Calculated properties

Compound & Symmetry & Case & Method & Remark & Result & experiment \\
\hline
hexagonal Cs₂W₃O₉(TeO₃) & P6₃ & - & r2SCAN & - & theoretical Eg 3.20 eV & - \\
1T-SnS₂ & - & based on the r²SCAN-rVV10 crystal structure & r²SCAN+rVV10 with independent particles and HSE06's gap, at 589 nm & - & refr. index 2.84; refractive index anisotropy (Δn) 0.105 & refractive index = 2.72 (CdI2 type, single crystal, at 2100 nm, in the basal plane, 300 K, reflectivity), size of the birefringence = 0.69 (CdI2 type, single crystal, at 690 nm) \\
orthorhombic KGaSnSe₄ & I222 & - & rVV10 & - & theoretical Eg 1.25 eV & KGaSnSe4 (γ, cubic, Pa-3): band gap = 2.1 eV \\
ordered chalcopyrite ZnSnP₂ & - & - & revPBE+D3 & - & ε(0) 13.7 & static permittivity = 10 (chalcopyrite, 300 K) \\
spinel HgCr₂S₄ & - & - & HSEsol & - & V/N 18.8 Å^3/atom & - \\
Ag2PdO2 & Immm & - & revPBE+D3 & - & V/N 13.5 Å^3/atom & volume = 13.56 Å³/atom (diffraction) \\
Bi7O5F11 & C2 & - & vdW-DF3-opt2 & - & V/N 14.9 Å^3/atom & volume = 14.85 Å³/atom (293 K, diffraction) \\
LaCuOSe & P4/nmm & - & revPBE+D3 & - & enthalpy of formation -2.00 eV per atom & - \\
L21 Ni₂MnSn & - & - & LAK & - & enthalpy of formation -0.13 eV per atom & formation enthalpy = -119 kJ/mol (give or take 0.03, by high-temperature direct reaction calorimetry) \\
D019 LaAl₃ & - & - & LDA & - & enthalpy of formation -0.44 eV per atom & formation enthalpy = -176 kJ/mol, or -0.456 eV/atom (powder, direct calorimetry) \\
antifluorite K₂Se & - & - & HSEsol & - & theoretical Eg (direct) 3.13 eV & - \\
B20 PtAl & P213 & - & vdW-DF3-opt2 & - & enthalpy of formation -1.05 eV per atom & formation enthalpy = -47.95 kcal/mol (298 K) \\
B1 YN & - & - & RPBE & - & enthalpy of formation -1.53 eV per atom & formation enthalpy = -1.55 eV/atom (fcc, 298 K) \\
orthorhombic LiMgVO₄ & Cmcm & - & RPBE & - & optical dielectric constant 3.49 & - \\
monoclinic Mo₂S₃ & P2₁/m & - & HSE06 & - & V/N 16.3 Å^3/atom & volume = 16.48 Å³/atom (diffraction) \\
defect chalcopyrite ZnGa₂S₄ & - & - & r2SCAN & - & enthalpy of formation -0.90 eV per atom & - \\
Gd-211 (BaGd₂CuO₅) & - & - & PBE & in its own antiferromagnetic order & net magnetic moment μ 0.00 μB per atom & - \\
θ-Fe4Al13 & C2/m & - & vdW-DF2 & - & net magnetic moment μ 0.00 μB per atom & - \\
α-ThC₂ & C2/c & - & BLYP & - & enthalpy of formation -0.35 eV per atom & formation enthalpy = -117 kJ/mol (α, monoclinic) \\
CdI2-type CoBr₂ & - & - & LDA & - & K0 32 GPa & bulk modulus = 24.9 GPa \\
monoclinic LiYbW₂O₈ & P2/c & - & HSE06+D3 & - & spin magnetic moment of Yb 0.98 μB & - \\
Ta3N5 & Cmcm & - & HSEsol & without LO-TO splitting & highest phonon wavenumber at q = 0 (without LO–TO splitting) 924 cm^-1 & Ta3N5 (orthorhombic Ta3N5, Cmcm): highest zone-centre phonon = 910 cm⁻¹ (film, 300 K, Raman spectroscopy) \\
hexagonal Mn3Ge & P63/mmc & - & revPBE & - & spin magnetic moment of Mn 2.01 μB & ordered moment = 2 μB (hexagonal, for Mn, neutron diffraction) \\
hexagonal Na₂O₂ & P-62m & - & LDA & - & theoretical Eg (direct) 2.47 eV & - \\